BiPS<sub>4</sub> (bismuth thiophosphate) [Ibca, orthorhombic]; DFT (PBEsol); E<sub>f</sub>: -0.34 eV/atom
tetragonal CeC2 [I4/mmm]; OFR2; lattice parameter a: 3.732 Å; lattice parameter c: 6.274 Å; vs measured: a = 3.88, c = 6.49 Å (C11)
CuAl2O4 [Fd-3m]; revPBE+D3; net magnetic moment μ: 0.14 μB/atom
n = 2 Ruddlesden–Popper Sr<sub>3</sub>Ti<sub>2</sub>O<sub>7</sub>; HSE06 hybrid DFT; lattice parameter a: 3.893 Å; lattice parameter c: 20.284 Å; vs measured: a = 3.9 Å (Ruddlesden-Popper n=2)
HfAu<sub>3</sub> [Pmmn, orthorhombic]; r2SCAN0; lattice parameter a: 4.835 Å; cell length b: 6.015 Å; lattice parameter c: 4.891 Å
kosmochlor (NaCrSi<sub>2</sub>O<sub>6</sub>); r2SCAN+D3; elastic stiffness constant C<sub>33</sub>: 308 GPa; elastic stiffness constant C<sub>44</sub>: 76.0 GPa; elastic stiffness constant C<sub>66</sub>: 105 GPa
delta-molybdenum mononitride [P6<sub>3</sub>mc, hexagonal]; rev-vdW-DF2; calculated VBM–CBM gap: 0.00 eV; vs measured: band gap = 0 eV (a metal, no gap)
phenacite-type dilithium molybdate; rVV10; longitudinal elastic wave velocity: 4.83 km/s; shear wave velocity: 2.36 km/s; Debye temperature (Θ<sub>D</sub>): 327 K
rhombohedral BiI3 [R-3]; r2SCAN0; calculated direct band gap: 4.05 eV; vs measured: smallest direct gap = 1.96 eV (single crystal, spectroscopic ellipsometry)
B2 cesium bromide; B3LYP; low-frequency dielectric constant: 9.9; vs measured: static permittivity = 6.5 (B2, at 0.97 MHz)
alpha-lithium orthoborate; r2SCAN+rVV10; E<sub>f</sub>: -2.44 eV/atom
zinc-blende aluminium phosphide [F-43m, cubic]; DFT (PBEsol); low-frequency dielectric constant: 10.5; vs measured: static permittivity = 9.8 (zincblende)
half-Heusler LaPdBi; optB88-vdW; atomic volume: 27.9 Å^3/atom
HoAu<sub>3</sub> [Pmmn, orthorhombic]; rVV10; atomic volume: 20.6 Å^3/atom; vs measured: volume = 19.13 Å³/atom (diffraction)
rutile MgF2 [P42/mnm]; RPBE; elastic stiffness constant C<sub>33</sub>: 173 GPa; elastic stiffness constant C<sub>44</sub>: 47.2 GPa; elastic stiffness constant C<sub>66</sub>: 75.4 GPa; vs measured: C33 = 201 GPa (single crystal), C44 = 56.64 GPa (single crystal, 300 K), C66 = 97.8 GPa (single crystal, 298 K, ultrasonic pulse)
Cr<sub>5</sub>Ge<sub>3</sub> [I4/mcm, tetragonal]; optB88-vdW; E<sub>f</sub>: 0.06 eV/atom
scheelite-type barium molybdate; r2SCAN+rVV10; calculated VBM–CBM gap: 4.49 eV; vs measured: optical gap = 4.3 eV (scheelite, powder, solid-state synthesis at 900 C, crystallite size 154 nm, UV-Vis absorption)
La<sub>2</sub>O<sub>2</sub>(SO<sub>4</sub>) (lanthanum oxysulfate) [C2/c, monoclinic]; PBE0; calculated VBM–CBM gap: 7.63 eV; vs measured: band gap = 5.3 eV (monoclinic)
α-lanthanum dicarbide; RPBE; E<sub>f</sub>: -0.17 eV/atom; vs measured: formation enthalpy = -17 kcal/mol (298 K)
zircon-type ytterbium orthovanadate; optB88-vdW; lattice parameter a: 7.094 Å; lattice parameter c: 6.281 Å; vs measured: a = 7.034, c = 6.243 Å (tetragonal)
W<sub>5</sub>B<sub>21</sub> [P6<sub>3</sub>/m, hexagonal]; DFT-LDA; E<sub>f</sub>: -0.25 eV/atom
Bi<sub>2</sub>Ge<sub>3</sub>O<sub>9</sub> [P6<sub>3</sub>/m, hexagonal]; HSEsol; lattice parameter a: 6.943 Å; lattice parameter c: 9.860 Å; vs measured: a = 7.006, c = 9.786 Å (diffraction)
monoclinic copper(II) oxide; r2SCAN+D3; E<sub>f</sub>: -0.74 eV/atom; vs measured: formation enthalpy = -156.06 kJ/mol (298 K)
weissbergite (thallium antimony sulfide); DFT (PBE); calculated direct band gap: 1.43 eV; vs measured: smallest direct gap = 1.69 eV (300 K, reflectivity)
rock-salt hafnium mononitride [Fm-3m, cubic]; AM05; lattice parameter a: 4.498 Å; vs measured: a = 4.518 Å (fcc)
NbNi<sub>3</sub> [Pmmn, orthorhombic]; revPBE+D3; lattice parameter a: 4.182 Å; cell length b: 5.035 Å; lattice parameter c: 4.481 Å; vs measured: a = 4.25, b = 5.11, c = 4.54 Å (diffraction, on the paper's own axes)
wurtzite aluminum nitride [P6<sub>3</sub>mc, hexagonal]; PET-MAD, Reuss's bound at 300 K, on a structure that the potential relaxed and DFT didn't; bulk modulus K: 185 GPa; vs measured: bulk modulus = 210 GPa (wurtzite, derived from measured elastic constants)
Li<sub>2</sub>GeO<sub>3</sub> (lithium metagermanate) [Cmc2<sub>1</sub>, orthorhombic]; revPBE+D3 (remark: the highest polar mode's); ν<sub>TO</sub>(Γ): 784 cm-1
zinc aluminate spinel, structure from r2SCAN relaxation; HSE06 with spin-orbit coupling; calculated VBM–CBM gap: 5.99 eV
CuSO4·5H2O [P-1]; r2SCAN+U+rVV10; atomic volume: 8.3 Å^3/atom; vs measured: volume = 8.72 Å³/atom (diffraction)
Mg<sub>7</sub>Si<sub>4</sub>O<sub>14</sub>(OH)<sub>2</sub> [C2, monoclinic]; HSEsol; lattice parameter a: 10.131 Å; cell length b: 11.525 Å; lattice parameter c: 5.632 Å; angle between the a and c axes: 126.48 deg
KAsSe<sub>2</sub> [Cc, monoclinic]; MS2; atomic volume: 32.1 Å^3/atom; vs measured: KAsSe2 (P1): volume = 30.79 Å³/atom (diffraction)